DFT results

compound & space group & functional & remark & highest zone-center phonon frequency [cm-1] & measured \\
\hline
rhombohedral GaCr$_{3}$VTe$_{8}$ & #160 & r2SCAN+rVV10 & without LO-TO splitting & 241 & - \\
triclinic C$_{10}$H$_{10}$O$_{6}$ & #2 & r2SCAN+rVV10 & without LO-TO splitting & 3229 & - \\
monoclinic SrAg$_{2}$GaF$_{8}$ & #10 & r²SCAN & has imaginary modes; without LO-TO splitting & 528 & - \\
orthorhombic Li$_{2}$B$_{3}$O$_{4}$F$_{3}$ & #19 & r²SCAN & without LO-TO splitting & 1492 & - \\
monoclinic MnN$_{4}$H$_{8}$Cl$_{2}$ (bis(hydrazine)manganese(II) chloride) & #12 & r2SCAN+rVV10 & without LO-TO splitting & 3458 & - \\
NaLi2BP2O8 & P-1 & r²SCAN & without LO-TO splitting & 1196 & - \\
Ba(OH)2·3H2O & Pnma & r2SCAN+rVV10 & without LO-TO splitting & 3687 & - \\
ordered inverse spinel zinc orthotitanate & - & r²SCAN & without LO-TO splitting & 711 & Zn2TiO4 (alloy, Fd-3m): highest zone-centre phonon 721 cm⁻¹ (295 K, polarized Raman) \\
triclinic MgSc$_{2}$MoO$_{6}$ & #1 & r2SCAN+U & without LO-TO splitting & 678 & - \\
SrCd2Sb2 & P-3m1 & r2SCAN+rVV10 & without LO-TO splitting & 140 & - \\
AuSiP & R3m & r²SCAN & without LO-TO splitting & 558 & - \\
monoclinic SnAs$_{2}$O$_{4}$ & #14 & r²SCAN & without LO-TO splitting & 787 & - \\
rhombohedral ZnZrO$_{3}$ (zinc zirconate) & #167 & r²SCAN & has imaginary modes; without LO-TO splitting & 730 & - \\
monoclinic ErWO$_{4}$Cl & #12 & r²SCAN & has imaginary modes; without LO-TO splitting & 1006 & - \\
Lu2Si2O7 & C2/m & r²SCAN & without LO-TO splitting & 1106 & - \\
ScGaCr2O6 & R3 & r2SCAN+U & without LO-TO splitting & 672 & - \\